Simulation summary

Formula; Symmetry; Case; Method; Remark; Result; measured
monoclinic ordered Rb₀.₄Na₀.₆Br; C2/m, #12; (010) slab, 8.9 Å thick layer; GGA-PBEsol; -; CBM depth below vacuum 2.03 eV; -
Mg2Rh2Zn; P4/mbm; -; r2SCAN+D3(BJ)-ATM; -; V/N 15.9 Å^3/atom; -
Ca2Pt2In; C2/c; (100) surface, 14.5 Å film; r2SCAN+SOC; doubtful: it includes the strain energy of another functional's geometry; γ_surf 1.12 J/m^2; -
tetragonal ordered LaNi₂Ge₀.₅Si₁.₅; P4̄m2, #115; v(Ni)⁰ center (site 1 of 3), 30 atoms/cell; r²SCAN; -; density of states N(E) averaged over approximately EF ± 0.4 eV 0.567 states/eV per atom; -
orthorhombic LaYbS₃; Cmcm, #63; Ba(La) center, sublattice concentration 1/6; r²SCAN; -; energy of substitution 2.41 eV; -
TaB2; I41/amd; (100) surface, 9.5 Å film; PET-MAD-S 1.6 (machine-learned potential); -; γ_surf 2.59 J/m^2; -
tetragonal Zr₄PtAg; P4/mmm, #123; (110) slab, 9.4 Å thick layer; GGA-PBEsol; -; density of states N(E) averaged over approximately EF ± 0.2 eV 1.127 states/eV per atom; -
IrZn8; I4/mmm; -; PET-MAD-S 1.6 (machine-learned potential); -; "elastic stiffness c44 32.33 GPa; polycrystalline Poisson's ratio ν (Hill average) 0.414; longitudinal sound speed in the polycrystalline material 3.586 km s⁻¹; isotropic aggregate VS 1.375 km s⁻¹; Debye temperature from elastic constants 192.9 K"; -
orthorhombic Sr₂AuAg₃Al₄; C222, #21; Sn(Al) center (site 2 of 3), sublattice concentration 1/12; optB88-vdW; -; density of states N(E) averaged over approximately EF ± 0.4 eV 0.451 states/eV per atom; -
orthorhombic NbCo₅PtAl; Amm2, #38; -; optPBE-vdW; -; magnetization M 0.54 μB/atom; -
YZnGa3; -; (100) film, about 8 Å thick, with Sn for the outermost Ga; HSE; -; WF 3.86 eV; -
orthorhombic BaIr₂Sn₂; Cmme, #67; -; r²SCAN; -; "a 6.491 Å; cell length b 6.502 Å; unit cell dimension c 11.03 Å"; -
trigonal Pt₃SeS₃Te₂; P3m1, #156; v(Te)⁰ center (site 2 of 2), 36 atoms/cell; r²SCAN; -; density of states N(E) averaged over approximately EF ± 0.4 eV 0.283 states/eV per atom; -
monoclinic Pd₄Ag₅; C2/m, #12; -; SG4; -; density of states N(E) averaged over approximately EF ± 0.4 eV 0.528 states/eV per atom; -
tetragonal Pt₅Ni₄Cu; P4/mmm, #123; Ga(Pt) center (site 1 of 3), 10% Ga doping; r²SCAN; -; "density of states N(E) averaged over approximately EF ± 0.4 eV 0.883 states/eV per atom; DOS spin polarization near EF -47.79 %; M_tot per cell 8.319 Bohr magnetons; maximum local spin moment 0.951 Bohr magnetons"; -
monoclinic ordered AlP₀.₃₇₅As₀.₅Sb₀.₁₂₅; Pm, #6; v(P)⁰ center (site 2 of 3), 64-atom supercell, referenced to the pure elements; HSE; doubtful: it includes the strain energy of another functional's geometry; defect formation enthalpy ΔHf 4.32 eV; -
VRh3; Pm-3m; Fe substituting for V, 25% Fe; r²SCAN; -; "a 3.775 Å; mean dopant–neighbour distance over the 12 closest atoms 2.684 Å; relative change in volume per atom 0.079 %"; -
orthorhombic ordered In₀.₅Al₀.₅As₀.₅Sb₀.₅; Pmmn, #59; (100) slab, 17.5 Å thick layer; HISS; doubtful; density of states N(E) averaged over approximately EF ± 0.2 eV 0.296 states/eV per atom; -
Tl4InBr5; I4/m; (100) surface, 20.7 Å film; r²SCAN; -; theoretical E_gap 2.37 eV; -
D022 MoNi₃; -; (100) slab, 5.3 Å thick layer; r²SCAN; -; γ_surf 2.85 J/m^2; -
IrCoNi2Al4; I4mm; neutral Al-on-Ir antisite, 32-atom cell, from the pure elements; MACE-MPA-0 (machine-learned potential); -; defect formation enthalpy ΔHf 2.26 eV; -
CrVO4-type PVO4; Cmcm; neutral V vacancy, 36-atom cell, from the pure elements; r²SCAN; not the ground state; defect formation enthalpy ΔHf 6.48 eV; -
wolframite-type InVO4; P2/c; Re substituting for In, 1 in 4; HSE; doubtful: it includes the strain energy of another functional's geometry; energy of substitution 1.11 eV; -
As2Te3; C2/m; -; r2SCAN+D3(BJ); -; bulk modulus B 35 GPa; As2Te3 (R-3m): bulk modulus 37 GPa (295 K, synchrotron powder XRD in a diamond anvil cell)
chalcopyrite AgInSe₂; -; Ni(Ag) center, sublattice concentration 1/8; r²SCAN; -; theoretical energy gap between occupied and unoccupied states 0.000 eV; -
CaScNi2Al4; Amm2; -; r2SCAN+rVV10; -; density of states N(E) averaged over approximately EF ± 0.4 eV 0.456 states/eV per atom; -
monoclinic Cs₂Cd₂SPo₂; C2/m, #12; (010) slab, 9.4 Å thick layer; HSE; -; "nearest-neighbor distance averaged over all atoms 2.894 Å; film thickness measured between the outermost atomic centers 7.923 Å; shortest nearest-neighbor distance 2.430 Å"; -
PdCuSn; I4/mmm; (001) surface, 6.8 Å film; HSE; doubtful: it includes the strain energy of another functional's geometry; γ_surf 0.76 J/m^2; -
MnAl12; Im-3; Ga substituting for Al, 1 in 24; DFT-LDA; doubtful: it includes the strain energy of another functional's geometry; energy of substitution 0.05 eV; -
FeSi-type RuSi; P2₁3, #198; Li(Ru) center, sublattice concentration 1/16; GGA-PBEsol; -; energy of substitution 0.50 eV; -
orthorhombic W₃Ta₃Al₂; Pmm2, #25; -; r²SCAN; -; V/N 16.3 Å^3/atom; -
Mg₄Pt₂Ga₃; -; film with its surfaces parallel to the (100) planes, ≈14-Å-thick layer with the outermost Mg substituted by Al, indices in the ordered crystal's lattice basis; r²SCAN; -; WF 4.19 eV; -